Compound  Symmetry  Case  Theory  Remark  Result  experiment
Ga2AlP3  P3m1, trigonal  +2.4% biaxial strain in the (0001) plane  PBE0@PBE  -  calculated bandgap energy 2.7 eV  -
Sr2HfMnO6  P4/mmm, tetragonal  started as P4/mmm  AM05  not the ground state; doubtful: it includes the strain energy of another functional's geometry  ΔHf -2.9 eV per atom  -
In3GaTe2Se2  P3m1, trigonal  -3% uniaxial strain along [1-100]  r²SCAN+rVV10  -  volume per atom 31 Å^3/atom  -
zinc-blende titanium carbide  -  -  PET-OMat-S (machine-learned potential)  -  longitudinal wave velocity of the polycrystalline aggregate 7.772 km/s; polycrystalline transverse sound velocity 3.669 km/s; θD from elastic constants 519.2 K  TiC (Fm-3m): longitudinal speed of sound = 10.03 km/s (298 K), transverse speed of sound = 6.1 km/s (ceramic, 96% dense, pulse-echo ultrasonic), Debye temperature = 845 K (calorimetric, per gram-atom of alloy, low-temperature heat capacity)
Ru2NiGe2Si  P3m1  -  MACE-MPA-0 (machine-learned potential)  -  G_VRH 10.27 GPa; isotropic Young's modulus in the Voigt–Reuss–Hill (VRH) scheme 30.29 GPa; stiffness matrix element C11 241.8 GPa; stiffness matrix element C12 207.3 GPa; stiffness matrix element C13 176.3 GPa; stiffness matrix element C33 223.0 GPa  -
Ta2W2CN  P2/m, monoclinic  -1.5% uniaxial strain along [100]  r2SCAN meta-GGA  -  maximum first-shell Ta–neighbour separation r_max 2.150 angstrom; average strain perpendicular to the loading direction 0.588 %  -
MgHgSeTe  R3m  -  B3LYP  -  calculated bandgap energy 0.7 eV  -
Sc4Ga3AlN8  P3m1  -  PET-OMat-S (machine-learned potential)  -  G_VRH 63.85 GPa; isotropic Young's modulus in the Voigt–Reuss–Hill (VRH) scheme 167.6 GPa; stiffness matrix element C11 242.1 GPa; stiffness matrix element C12 99.87 GPa; stiffness matrix element C13 107.9 GPa; stiffness matrix element C33 227.7 GPa  -
Si5GeN8  Cc, monoclinic  +1% biaxial strain in the (001) plane  DFT (PBEsol)  doubtful  mh* (harmonic average over directions) 1.345 m0  -
alpha-Ti3C2Si  -  -  r2SCAN meta-GGA  -  unit-cell parameter a 3.071 angstrom; unit cell dimension c 17.69 angstrom; crystal density 4.499 g/cm3; nearest-neighbor distance averaged over all atoms 2.208 angstrom; minimum distance from C to its nearest neighbors 2.091 angstrom; maximum first-shell C–neighbour separation r_max 2.188 angstrom  a = 3.06, c = 17.69 Å, density = 4.52 g/cm³ (theoretical density from lattice parameters)
FeCoPtNi  Pmmm, orthorhombic  +1.6% biaxial strain in the (010) plane  PET-OMat-S (machine-learned potential)  -  volume per atom 13 Å^3/atom  -
RuNi  P4/mmm, tetragonal  -  MACE-MPA-0 (machine-learned potential)  -  ΔHf 0.2 eV per atom  -
MgMn6Sn6  P6/mmm, hexagonal  spins ferromagnetic  DFT (PBE)  -  volume per atom 18 Å^3/atom  -
Y2InGaO6  P-6m2, hexagonal  -2% biaxial strain in the (0001) plane  MACE-MPA-0 (machine-learned potential)  -  strain energy per atom 7.004 meV per atom; half-trace of the in-plane stress tensor (compression negative) -4.225 GPa  -
WMoO6  Pm, monoclinic  -2.4% uniaxial strain along [010]  rVV10  -  strain energy per atom 5.329 meV per atom; applied uniaxial stress (σ > 0 for tension) -5.338 GPa  -
TaAsCl  P-6m2  P-6m2 order with 0% unlike pairs  PBE+D3(BJ)  -  density of states within about 0.4 eV of the Fermi energy 0.489 states/eV per atom; energy relative to the P-6m2 ordering with 33% unlike pairs -85.58 meV per atom  -
RuCoNiAl3  P4mm, tetragonal  on the lattice of RuIrNiAl3  DFT (PBE)  -  net magnetic moment μ 0.0 μB per atom  -
CsAu3O2  P-3m1, trigonal  on the lattice of CsAg3O2  PET-MAD-S 1.6 (machine-learned potential)  without LO-TO splitting  highest-frequency Γ mode without LO–TO splitting 547 1/cm  -
WMo  Pmmm, orthorhombic  -4.5% biaxial strain in the (100) plane, other dimensions held  DFT (PBEsol)  -  density of states within about 0.2 eV of the Fermi energy 0.553 states/eV per atom; strain energy per atom 160.3 meV per atom; half-trace of the in-plane stress tensor (compression negative) -40.18 GPa  -
Hf2SiN4  Fd-3m  +2% biaxial strain in the (111) plane  r2SCAN meta-GGA  -  volume per atom 12 Å^3/atom  -
hexagonal boron nitride  -  -1% biaxial strain in the (0001) plane  rev-vdW-DF2  -  unit-cell parameter a 2.485 angstrom; unit cell dimension c 6.537 angstrom; crystal density 2.358 g/cm3; nearest-neighbor distance averaged over all atoms 1.435 angstrom; minimum distance from B to its nearest neighbors 1.435 angstrom; maximum first-shell B–neighbour separation r_max 1.435 angstrom  unstrained BN (h-BN, P63/mmc): density = 2.27 g/cm³; unstrained BN (hexagonal, graphite-like (B12), P63/mmc): a = 2.51, c = 6.69 Å
rock-salt indium nitride  Fm-3m, cubic  at 3 GPa  DFT (PBEsol)  -  volume per atom 12 Å^3/atom  InN (P63mc) at ambient pressure: volume = 15.39 Å³/atom (diffraction)
Co3Pt2Ni3  P-4m2, tetragonal  -  DFT (PBE)  doubtful: it includes the strain energy of another functional's geometry  ΔHf 0.0 eV per atom  -
niobium diselenide (NbSe2)  -  nanosheet, +2.4% biaxial strain in its plane  MACE-MPA-0 (machine-learned potential)  without LO-TO splitting  highest-frequency Γ mode without LO–TO splitting 286 1/cm  -